DFT results

MoPd5 [Cmmm, #65] by MEAM (force field) → volume per atom 14.8 Å³ per atom
Sc3NiGa2Al3 [P31m, #157], Hg_Ga center, substitution level 1/6 by mBEEF → electronic DOS in a window of about ±0.4 eV centered on the Fermi energy 0.333 states/eV per atom
Nb2RhAl3 [P63/mmc], neutral Al vacancy, 36-atom cell, from the pure elements by MACE-MPA-0 (machine-learned potential) → formation energy 2.52 eV
CaInBr3, (010)-oriented film, ca. 14 Å thick, outermost indium exchanged for thallium by TASK → VBM depth below vacuum 5.40 eV
iron diindium tetraselenide (FeIn2Se4) [I-42m, #121], (101) surface plane, 5.1 Å thick by PBEsol+DMFT → largest paramagnetic-state d-shell local moment at long times 3.814 μ_B, maximum instantaneous local moment of a d shell 3.856 μ_B
CdTiTeO6(11-20) slab [P312, #149], 10.3 Å thick by GGA-PBEsol → EA 5.64 eV
Pd6CuIn [P4/mmm, #123], Zn_Pd center (next to 2 Cu, 2 In and 8 Pd), substitution level 1/24 by HSE → electronic DOS in a window of about ±0.4 eV centered on the Fermi energy 0.511 states/eV per atom
CuBiS2 [R-3m] by PET-OMat-S+D3(BJ) (machine-learned potential) → volume per atom 26.7 Å³ per atom [observed: CuBiS2 (Pnma): volume 21.85 Å³/atom (diffraction)]
V3Ru(001) slab [Cmcm, #63], 6.3 Å thick by GGA-PBEsol → γ_surf 3.18 J/m2
Pd5Te(100) slab [Cmmm, #65], 8.1 Å thick by GGA-PBEsol → vacuum work function 4.91 eV
Ti6As2O [C2/m, #12] by GGA-PBEsol → electronic DOS in a window of about ±0.4 eV centered on the Fermi energy 0.711 states/eV per atom, VRH shear modulus G 81.64 GPa, modulus of elasticity (Hill average) 209.6 GPa, Poisson's ratio (Voigt–Reuss–Hill average) 0.284, longitudinal sound speed in the polycrystalline material 6.781 km/s, transverse sound velocity v_t of the polycrystalline aggregate 3.727 km/s
BaNb4O6 [P4/mmm, #123], B_O center (6-fold site), substitution level 1/24 by HSE → electronic DOS in a window of about ±0.4 eV centered on the Fermi energy 0.169 states/eV per atom
Pd2AuSnSb [P3m1, #156], Pb_Sn center, substitution level 1/6 by r²SCAN → ΔE_sub 0.43 eV
FeGeOSe [Pca21, #29], isolated sheet, 2-layer by HSEsol (remark: not the ground state; doubtful: the cells may differ in a second way, such as a distortion that only some of them made, so their differences needn't come from the stated change) → largest atomic spin magnetic moment 3.547 μ_B
V5S4 [I4/m, #87], Sb_V center (12-fold site), substitution level 1/15 by HSEsol → electronic DOS in a window of about ±0.4 eV centered on the Fermi energy 0.395 states/eV per atom
MgNiO3 [Pnma], (100) surface, 7.7 Å film by AM05 → vacuum work function 5.94 eV
Ca2NiSn2 [C2/m, #12], As_Sn center (9-fold site), substitution level 1/12 by vdW-DF-cx → electronic DOS in a window of about ±0.4 eV centered on the Fermi energy 0.513 states/eV per atom
Cu2TlInS4 [I-4, #82], Ti_In center, substitution level 1/4 by r²SCAN → ΔE_sub -1.36 eV
Ti2NbCu12 [I4/m, #87] by GGA-PBEsol → E_f -0.02 eV/atom
HfTaC2 [P4/nmm, #129] by HSE → calculated band gap E_g 0.00 eV
Ir2Cu3Al3 [P3m1, #156], neutral V_Ir center (next to 4 Al and 7 Cu), 32-atom cell, μ_i = μ_i(pure element) by optB88-vdW (remark: doubtful: it includes the strain energy of another functional's geometry) → formation energy 1.17 eV
Pd9Ag2Sn [P4/mmm], neutral Sn-on-Ag antisite, 24-atom cell, from the pure elements by r2SCAN-L (remark: doubtful: it includes the strain energy of another functional's geometry) → formation energy -1.59 eV
Ga6NAs4Sb [Cm, #8], neutral Ga_i center, 36-atom cell, μ_i = μ_i(pure element) by r2SCAN+SOC (remark: doubtful: it includes the strain energy of another functional's geometry) → formation energy 0.63 eV
Co4Cu(101) slab [I4/m, #87], 8.9 Å thick by r²SCAN → vacuum work function 4.15 eV
LaIrSn3(100) slab [I4mm, #107], 9.5 Å thick by r²SCAN → vacuum work function 4.15 eV
Ti2VGe2(100) slab [P4/mbm, #127], 13.1 Å thick by r2SCAN+D3(BJ)-ATM → magnetic moment per atom 0.37 μB per atom
Hf4ZnGaN2 [P-6m2, #187], neutral V_Ga center, cell size N_atoms = 32 by r²SCAN → electronic DOS in a window of about ±0.4 eV centered on the Fermi energy 0.397 states/eV per atom
NbWPtAl3 [R3m, #160] by revTPSS (remark: doubtful: it includes the strain energy of another functional's geometry) → mixing enthalpy with respect to R-3m W2PtAl3 and R-3m Nb2PtAl3 -29.74 meV atom⁻¹
RbK2Mn2F7 [I4/mmm], Fe substituting for Mn, 1 in 4 by r²SCAN (remark: not the ground state) → length of lattice vector a 4.203 Å, unit cell dimension c 21.42 Å, ⟨d_NN⟩ (dopant site, 6-fold coordination) 2.070 Å, relative change in volume per atom -0.880 %
NaHgF3 [R3c, #161], neutral V_Na center, cell size N_atoms = 40 by DFT-LDA (remark: doubtful: a missing or small moment may come from starting with too little spin, or none) → calculated maximum gap around the Fermi energy 1.222 eV
RhNi3(111) slab [Pm-3m, #221], 8.2 Å thick by DFT-LDA → spin polarization ratio near the Fermi energy -41.22 %, largest atomic spin magnetic moment 0.666 μ_B
Y2CoMnO6(010) slab [P21/c, #14], 5.6 Å thick by HSE12s (remark: doubtful: this k-mesh is coarse for a metal) → EA 4.39 eV